Simulation summary

monoclinic zirconium(IV) molybdate (No. 15) was studied in PET-OMAD-S (machine-learned potential), where its volume per atom equals 12.9 Å³ per atom. When ZrMo2O8 (C2/c) is measured, the volume is 13.00 Å³/atom (diffraction).

Within WC, MgGa intermetallic (No. 221) is found to have a volume per atom of 19.1 Å³ per atom. Experimentally, MgGa (I41/a) has a volume of 19.16 Å³/atom (diffraction).

the titanium silicide Ti3Si (No. 223) was studied in HSE06, where its volume per atom equals 15.4 Å³ per atom.

Hf2TiRh9 intermetallic (No. 164) was studied in r2SCAN, where its volume per atom equals 14.7 Å³ per atom.

the lanthanum gold arsenide LaAuAs (No. 109) was studied in HSE06, where its volume per atom equals 23.9 Å³ per atom.

Fe2Pd4CuPt intermetallic (No. 65) was studied in PBEsol, where its volume per atom equals 13.7 Å³ per atom.

AlB2 (P6/mmm) (+1.2% uniaxial strain along [11-20]) was studied in SG4, where its volume per atom equals 8.5 Å³ per atom.

Within MACE-MPA-0 (machine-learned potential), FeRuIr6 intermetallic (No. 65) (remark: not the ground state) is found to have a volume per atom of 14.2 Å³ per atom.

RhAl5 (P4/mmm) was studied in MACE-MPA-0 (machine-learned potential), where its volume per atom equals 15.6 Å³ per atom.

Within HSE06, ordered Ge0.625Si0.375 (No. 8) (-2% equibiaxial strain in (010)) is found to have a volume per atom of 21.1 Å³ per atom.

Within BEEF-vdW, Ta5Ru intermetallic (No. 65) (ε_[100] = +4.5%, uniaxial) is found to have a volume per atom of 17.8 Å³ per atom.

Within OFR2, LaGaAl3 intermetallic (No. 107) is found to have a volume per atom of 20.3 Å³ per atom.

CrRh3 intermetallic (No. 221) was studied in r2SCAN-L, where its volume per atom equals 13.7 Å³ per atom.

PdCuZn2 intermetallic (No. 59) was studied in PBEsol, where its volume per atom equals 13.1 Å³ per atom.

ordered ZnS0.8Se0.2 (No. 8) was studied in PBEsol, where its volume per atom equals 19.8 Å³ per atom.

Within mBEEF, Fr5HCl4 (No. 87) is found to have a volume per atom of 45.4 Å³ per atom.

Within SOGGA, TaW3Ru2 (Cmm2) is found to have a volume per atom of 15.2 Å³ per atom.

Within PET-OMAD-S (machine-learned potential), Ga4NP2As (No. 38) is found to have a volume per atom of 18.3 Å³ per atom.

the hafnium indium selenide HfInSe (No. 129) was studied in PBEsol, where its volume per atom equals 20.8 Å³ per atom.

CaLaAuCu (Amm2) was studied in HSE12s, where its volume per atom equals 26.5 Å³ per atom.

AuCu5In2 intermetallic (No. 139) was studied in MACE-MPA-0 (machine-learned potential), where its volume per atom equals 15.2 Å³ per atom.

Within PET-MAD-S 1.6 (machine-learned potential), Cd2OS (No. 156) (external pressure of 1 GPa) is found to have a volume per atom of 20.1 Å³ per atom.

Within r2SCAN0, Ge2BiInTe5 (Cm) is found to have a volume per atom of 32.6 Å³ per atom.

Within PBEsol, rhombohedral perovskite LaCuO3 (-0.5% equibiaxial strain in (10-10)) is found to have a volume per atom of 11.2 Å³ per atom. In the lab, unstrained LaCuO3 (R-3c) shows a volume of 11.54 Å³/atom (diffraction).